Within HSE06@PBE, an isolated sheet of Bi$_4$Te$_3$Se$_3$ (both in-plane lattice constants changed by +2.25%) is found to have a theoretical bandgap of 1.1 eV.

Within r2SCAN+rVV10, an isolated sheet of Sc$_2$Ge$_2$Se$_5$ (both in-plane lattice constants changed by -1%) is found to have a theoretical bandgap of 1.0 eV.

Within GFN1-xTB (tight binding), MoWS$_4$ in Pm, monoclinic (biaxial ε$_∥$ = -2.4%, (001) plane) is found to have a theoretical bandgap of 0.0 eV. Measurements on unstrained MoWS4 (alloy, P63/mmc) find a band gap of 1.4 eV (photoluminescence at ambient conditions).

Within optB88-vdW, InScO$_3$ in P6$_3$/mmc, hexagonal (at 1.5 GPa) is found to have a theoretical bandgap of 2.2 eV.

An isolated sheet of GeSb$_2$S$_4$ was studied in DFT-HSE06 (remark: doubtful: the step to a band edge, which was taken from another method's bands, may not hold here), where its theoretical bandgap equals 0.4 eV.

Within rev-vdW-DF2, ZnSn$_2$HgO$_4$ in P4mm, tetragonal is found to have a theoretical bandgap of 0.0 eV.

clinoenstatite-type MgGeO$_3$ was studied in PBE0@PBE, where its theoretical bandgap equals 5.3 eV. Experimentally, MgGeO3 (Pbca) has an optical gap of 5.68 eV (polycrystal, 295 K, diffuse reflectance).

Ga$_2$Ni$_2$HfSr in Imm2, orthorhombic (at 0.5 GPa) was studied in DFT-PBE, where its theoretical bandgap equals 0.0 eV.